* C26H12Br4FeO2S12 (space group C2/c): rVV10 volume 15 Å³/atom; vs experiment: volume 15.47 Å³/atom (296 K, diffraction)
* zinc copper sulfide (ZnCu3S4) (space group P-43m): CHGNet 0.3.0 (machine-learned potential) volume 18 Å³/atom
* platinum sulfide (Pt5S) (space group C2/m): r²SCAN volume 16 Å³/atom
* scandium sulfide (Sc4S3) (space group Cmmm): r²SCAN volume 19 Å³/atom
* Ir3Ni2GeSi4 (space group Amm2): SevenNet-0 (machine-learned potential) volume 14 Å³/atom
* CrCo (space group P4/mmm): PBEsol volume 11 Å³/atom
* Cd2Pb2Se3Te (space group P3m1): PET-MAD-S 1.6 (machine-learned potential) volume 35 Å³/atom
* Hg2STe (space group R3m): optPBE-vdW volume 32 Å³/atom
* ZnHg4Se2Te3 (space group I-4m2), +1% biaxial strain in the (001) plane: MACE-MPA-0 (machine-learned potential) volume 33 Å³/atom
* intermetallic CuZnGa2 (space group Cmcm), -3% equibiaxial strain in (010): PBEsol volume 15 Å³/atom
* MgCu5S5Se (space group P3m1): PBEsol volume 18 Å³/atom
* Na2La2BiCl5 (space group I4/mmm): r2SCAN+D3(BJ) volume 34 Å³/atom
* Na6CrS4 (space group P63mc): PBEsol volume 21 Å³/atom
* intermetallic Ti5Li3 (space group P4/mmm): HSE06 volume 18 Å³/atom
* lanthanum aluminum indium oxide (La4Al3InO12) (space group P-1): MACE-MPA-0 (machine-learned potential) volume 12 Å³/atom
* cerium iridium palladium silicide (Ce2Ir3PdSi4) (space group P-4m2): PBEsol+U volume 17 Å³/atom